Calculated properties

* tetragonal PbTiO3 [P4mm]: HSE theoretical band gap Eg 2.87 eV
* Fe3P [I-4]: PET-OMat-S (machine-learned potential) volume 11.1 A^3/atom
* MgAgAs-type ErNiSb: PBE+U maximum local spin moment 3.012 Bohr magnetons
* ordered Ge0.5Si0.5N [R3m]: PBE+D3(BJ) hole eff. mass (directional harmonic avg.) 0.951 mₑ
* MnTe (manganese telluride) [P63/mmc], (11-20) in-plane biaxial strain of +3%: GGA-PBE (remark: doubtful) DOS within ~0.2 eV of EF 0.238 states/eV per atom
* nantokite (copper(I) chloride): GGA-PBEsol conduction-band effective mass 0.20 mₑ; vs measured: electron mass 0.43 m_e
* GaAl2PAs2 [P3m1], +0.75% biaxial strain in the (0001) plane: rSCAN ΔE vs. the undeformed cell 1.345 meV atom⁻¹, average in-plane stress (tensile positive) 1.334 GPa
* AsSbS3, free-standing 2D crystal: HSE (remark: doubtful) ionization potential 6.12 eV
* MoSSe, sheet, -1% biaxial strain in its plane: GFN1-xTB (tight binding) ΔE vs. the undeformed cell 2.019 meV atom⁻¹, average in-plane stress (tensile positive) -1.044 N/m
* intermetallic MoFeIn [I4mm]: RPBE DOS within ~0.2 eV of EF 0.741 states/eV per atom, mean magnitude of the group velocity on the Fermi surface 2.969 10⁵ m/s, spin polarization P close to the Fermi level 4.64 %, maximum local spin moment 1.769 Bohr magnetons
* Bi2WO6 (bismuth tungstate) [Aea2], -1.6% strain applied along the [001] axis: GGA-PBEsol volume 13.6 A^3/atom; vs measured: unstrained Bi2WO6 (Pca21): volume 13.55 Å³/atom (diffraction)
* BaSnZr2O6 [Pmm2]: MACE-MPA-0 (machine-learned potential) shear modulus (VRH average) 60.63 GPa, E_Hill 157.8 GPa
* ordered Cd0.25Zn0.75S0.5Te0.5 [Cmm2], +1% strain applied along the [001] axis: r²SCAN cell length a 8.246 Å, unit cell dimension b 8.345 Å, unit-cell parameter c 5.891 Å, density 5.144 g/cm³, ⟨dNN⟩ 2.472 Å, d_min(S–first shell) 2.387 Å
* intermetallic LiPdZn2 [Fm-3m], under 5 GPa: rev-vdW-DF2 incompressibility 117 GPa
* magnesium titanium cobalt carbide MgTiCo6C2 [P4/mmm], -1% strain applied along the [100] axis: MACE-MPA-0 (machine-learned potential) ΔE vs. the undeformed cell 1.037 meV atom⁻¹, uniaxial stress σ (positive in tension) -3.150 GPa
* sodium calcium nickel fluoride Na2CaNiF7 [Ima2]: r²SCAN net magnetization 0.09 μB per atom